Formula; Space group; System; experiment; Functional; Remark; Computed bandgap [eV]
Si5C3; P3m1; -; -; GFN1-xTB (tight binding); -; 0.00
trigonal ordered Mg0.5Cd0.5O; P3m1, trigonal; -; -; HSE06; -; 2.24
tetragonal Zn6K2O7; P4_2/mnm, tetragonal; -; -; WC; -; 0.79
W3MoS5Te3; Pm; -; -; HSEsol; -; 1.24
HfSnS4; P2/m; -; -; r²SCAN+D3(BJ); -; 0.35
rhombohedral Sb2Se3; R-3m; sheet, 2 layers; bulk Sb2Se3 (phase not stated): band gap 1.2 eV (direct, approximate value); HSE06+D3(BJ); doubtful: the step to a band edge, which was taken from another method's bands, may not hold here; 0.51
monoclinic Cd6Te3SSe2; Cm, monoclinic; -; -; PBE; -; 0.42
SnGa3; -; slab model of the (010) surface, thickness t ≈ 8 Å (ordered-cell indices), Pb substitution at the outermost Sn sites; -; PBE; -; 0.00
KO4Cl; -; slab model of the (001) surface, approximately 7 Å thick; -; PBE; -; 5.50
BaSrTe4O12; Amm2; -; -; PBEsol; -; 1.93
skippenite (Bi2Se2Te); R-3m; -; Bi2Se2Te (alloy, R-3m): band gap 0.25 eV (ARPES at 10-80 K); r²SCAN+D3(BJ); -; 0.79
monoclinic Al5GaSb4As2; Pm, monoclinic; -; -; r²SCAN; -; 1.25
orthorhombic ordered W0.5Mo0.5S0.5Se1.5; Pmn2_1, orthorhombic; -; -; HSE06@PBE; -; 1.22
orthorhombic ordered PbZr0.5Ti0.5O3; Amm2, orthorhombic; -; -; PBE; -; 2.32
tetragonal Sn3CuO4; P4mm, tetragonal; -; -; r²SCAN+rVV10; -; 0.00
BaGeO3; P63/mmc; -; -; rSCAN; -; 4.30